DFT results

Calculations on NbCo3 (space group P6_3mc) with MACE-MPA-0 (a learned potential that was trained on PBE), at its own relaxed structure and not DFT's yield an E_f of -0.10 eV per atom. In the lab, NbCo3 (phase not stated) shows a formation enthalpy of -14.1 kcal/mol (298 K).
Calculations on dilithium tungstate-I with revPBE yield an E_f of -2.21 eV per atom. Experimentally, it has a formation enthalpy of -1603.7 kJ/mol (hexagonal, 298 K).
With HSE06+D3, we obtain for NdB6 (space group Pm-3m) an E_f of -0.55 eV per atom. When NdB6 (Pm-3m) is measured, the formation enthalpy is -327 kJ/mol, or -0.484 eV per atom (at 298 K).
Calculations on CsCl-type TmAu with revPBE yield an E_f of -0.89 eV per atom.
With revPBE+D3, we obtain for dolerophanite (copper(II) oxysulfate) an E_f of -0.76 eV per atom. When it is measured, the formation enthalpy is -917 kJ/mol (powder, 298.15 K, HCl solution calorimetry).
With r2SCAN+rVV10, we obtain for CuCrO2 (copper(I) chromite) (space group R-3m) an E_f of -1.79 eV per atom. Experiment gives CuCrO2 (R-3m) a formation enthalpy of -670.8 kJ/mol, or -1.738 eV/atom (delafossite 3R, powder, 298 K, third-law analysis of literature emf data with measured heat capacity).
With revPBE, we obtain for cubic perovskite calcium zirconium trioxide an E_f of -2.97 eV per atom. Experiment gives CaZrO3 (Pnma) a formation enthalpy of -1766.9 kJ/mol (298 K).
Calculations on Li2O (space group Fm-3m) with PBE yield an E_f of -1.84 eV per atom. In experiments on Li2O (Fm-3m), the formation enthalpy is -596 kJ/mol (298 K).